DFT results

| crystal | space group | system | theory | remark | result | observed |
|---|---|---|---|---|---|---|
| cinnabar-type mercury selenide | P3121 | - | HSE06@PBE | - | theoretical energy gap 1.6 eV | HgSe (F-43m): band gap 0.0 eV (zero-gap material) |
| AlSb | F-43m | (110) surface, 13.1 Å film | PBE+D3 | doubtful: it includes the strain energy of another functional's geometry | surface energy 0.7 J/m^2 | - |
| trigonal TaWSe4 | P-3m1 | Cl_Se center (site 4 of 4), 1/24 substitution | LDA | doubtful: it includes the strain energy of another functional's geometry | ΔE_sub -1.4 eV | - |
| orthorhombic SnSeS (1 1 0) surface | Imma | 10.8 Å thick | HSE06@PBE | - | E_vac − E_CBM 5.1 eV | - |
| FePd | R-3m | - | PBE | - | density of states within about 0.4 eV of the Fermi energy 0.974 states/eV per atom; spin polarization near EF -65.06 %; maximum site-projected spin moment 2.911 Bohr magnetons | FePd (P4/mmm): ordered moment 3.01 μB (for Fe, extrapolated from room temperature to 0 K, by neutron diffraction) |
| hexagonal TaWN2 (11-20) surface | P-6m2 | 7.3 Å thick | r2SCAN | - | work function 4.7 eV | - |
| FeB-type titanium monoboride (0 0 1) surface | - | 6.8 Å thick | LDA | - | density of states within about 0.2 eV of the Fermi energy 0.832 states/eV per atom | - |
| orthorhombic ZrTiN2I2 | Pmm2 | - | PBE+D3(BJ) | - | theoretical energy gap 0.4 eV | - |
| rhombohedral GeSb2Se2Te2 | R3m | two-dimensional (2D) nanosheet, 1 ML | LDA | doubtful: it includes the strain energy of another functional's geometry | formation enthalpy -0.1 eV atom⁻¹ | - |
| trigonal Sn3Ge2Si | P3m1 | Bi_Sn center (next to 3 Ge and 1 Sn), 1/12 substitution | PBE | - | ΔE_sub 0.7 eV | - |
| tetragonal hafnium oxide (1 0 0) surface | - | 5.3 Å thick | optB88-vdW | - | E_vac − E_CBM 2.5 eV | HfO2 (phase not stated): electron affinity 2.7 eV |
| rhombohedral Sn2SeTe (11-20) surface | R-3m | 6.5 Å thick | PBEsol | - | work function 4.2 eV | - |
| orthorhombic SnGe2C3 | Imm2 | - | PBEsol | - | volume 13 Å³ per atom | - |
| monoclinic SnPtS4 | C2/m | two-dimensional (2D) nanosheet, 2L | PBE+D3(BJ) | - | orientationally averaged effective hole mass (harmonic average) 0.456 m0 | - |
| orthorhombic NbW2ReS8 | Pmm2 | neutral V_S center (site 4 of 4), pure-element reservoirs, 24-atom supercell | rev-vdW-DF2 | - | defect formation energy 3.5 eV | - |
| CdCl2-type nickel chloride | - | two-dimensional (2D) nanosheet, 4L | rev-vdW-DF2 | - | net magnetization 0.7 μ_B/atom | - |
| hexagonal MoN (molybdenum mononitride) | P63/mmc | Nb_Mo center (site 1 of 2), 1/16 substitution | LDA | - | density of states within about 0.4 eV of the Fermi energy 0.373 states/eV per atom | - |
| hexagonal TaWTe4 | P-6m2 | I_Te center (next to 3 W), 25% I substitution | rev-vdW-DF2 | - | density of states within about 0.4 eV of the Fermi energy 0.847 states/eV per atom | - |
| wurtzite indium arsenide | - | C_As center, doped at 1 in 18, biaxially strained by -2% in the (0001) plane | PBEsol | - | lattice constant a 4.213 Å; c lattice constant 7.033 Å; ⟨d⟩ from the doped site to its 4 NNs 2.207 Å; volumetric strain based on volume per atom -1.675 % | - |
| tetragonal BaSrCu4B4O12 | I422 | - | MACE-MPA-0 (machine-learned potential) | not the ground state | largest normal-mode wavenumber at the simulation cell's Brillouin-zone center 1250 1/cm; E_mix (ref. SrCu2B2O6 and BaCu2B2O6, both I4/mcm) 3.844 meV/atom | - |
| orthorhombic MgSn3O4 | Pmm2 | - | r2SCAN+D3(BJ) | - | lattice constant a 3.780 Å; b 7.610 Å; c lattice constant 4.752 Å | - |
| Si2CGe | P3m1 | - | MACE-MPA-0 (machine-learned potential) | doubtful: it relaxed to a cell whose proportions differ from the given one's by over 8% | formation enthalpy 0.3 eV atom⁻¹ | - |
| pyrite-type magnesium fluoride | - | S_F center, 1/16 substitution | mBJ | - | theoretical HOMO-LUMO gap 5.527 eV | - |
| Cd2Zn2TeSe3 | R3m | - | r2SCAN | - | orientationally averaged effective hole mass (harmonic average) 0.265 m0 | - |
| GeSi9 | Imm2 | neutral Si vacancy (site 5 of 5), 30-atom cell | PBEsol | - | average nearest-neighbor outward relaxation at the defect site -0.323 Å; maximum change in position of a host atom 0.386 Å | - |
| hexagonal VNiSi | P-62m | Sb_Si center (next to 6 Ni and 3 V), 16.7% Sb substitution | LDA | not the ground state | density of states within about 0.4 eV of the Fermi energy 1.002 states/eV per atom; spin polarization near EF 15.13 %; total spin magnetic moment of the cell 3.934 Bohr magnetons; maximum site-projected spin moment 0.688 Bohr magnetons | - |
| cubic titanium carbide | - | B_C center, 1/16 substitution | r2SCAN | - | ΔE_sub 1.4 eV | - |
| hydrophilite (calcium chloride) | - | (0 1 0)-oriented surface, 6.5 Å thick | r2SCAN | - | average distance from each atom to its closest neighbor 2.671 Å; film thickness (nucleus to nucleus) 5.520 Å; minimum atomic pair distance r_min 2.658 Å | - |
| orthorhombic In3Ga2PAs4 (1 0 0) surface | Imm2 | 6.3 Å thick | PBE | - | theoretical energy gap 0.4 eV | - |
| tetragonal ZrBrCl (1 0 0) surface | P4/nmm | 4.6 Å thick | PBE | - | surface energy -0.1 J/m^2 | - |
| tetragonal CoNiSi4 | P4/mmm | neutral Co_Si center, pure-element reservoirs, 24-atom supercell | MACE-MPA-0 (machine-learned potential) | - | defect formation energy 0.6 eV | - |
| monoclinic In2AlPAs2 | Cm | - | PET-OMAD-S+D3(BJ) (machine-learned potential) | - | formation enthalpy -0.2 eV atom⁻¹ | - |